GFN1-xTB (tight binding) gives HfSi5N8 (I-4) a calculated lowest direct bandgap of 2.091 eV.

HSE06+D3 gives InSeCl (P3m1) a calculated lowest direct bandgap of 2.621 eV.

B3PW91 predicts that monoclinic YBi3Mo4N12 (yttrium bismuth molybdenum nitride) (C2) has a calculated lowest direct bandgap of 2.292 eV.

HSE06 gives orthorhombic Mg2MoO5 (magnesium molybdenum oxide) (Cmcm) a calculated lowest direct bandgap of 3.458 eV.

PBEsol predicts that rhombohedral SrSnZr2O6 (strontium tin zirconium oxide) (R3) (at 8 GPa) has a calculated lowest direct bandgap of 2.816 eV.

DD-r²SCANH gives tetragonal MgLi2PbS4 (magnesium lithium lead sulfide) (I-42m) a calculated lowest direct bandgap of 2.688 eV.

GW (G₀W₀@PBEsol) gives orthorhombic Mg2SbAs3 (Cmc21) a calculated lowest direct bandgap of 1.184 eV.

HLE17 gives rhombohedral B2Al5P7 (R3m) a calculated lowest direct bandgap of 1.501 eV.

LDA predicts that trigonal Ga3AlTeSe3 (P3m1) (+1.5% biaxial strain parallel to (0001)) has a calculated lowest direct bandgap of 0.211 eV.

HSE03 predicts that vacancy-ordered double perovskite rubidium hexachlorostannate has a calculated lowest direct bandgap of 3.611 eV. In the lab, Rb2SnCl6 (Fm-3m) shows an optical gap of 4.42 eV (powder, diffuse reflectance).

HSE06 gives monoclinic CsRbAgAs (cesium rubidium silver arsenide) (P21/m) (fixed CsRbAgSb cell) a calculated lowest direct bandgap of 1.172 eV.

PBEsol predicts that Ruddlesden-Popper Ba4Zr3S10 (I4/mmm) (-3% [110] uniaxial strain) has a calculated lowest direct bandgap of 0.427 eV.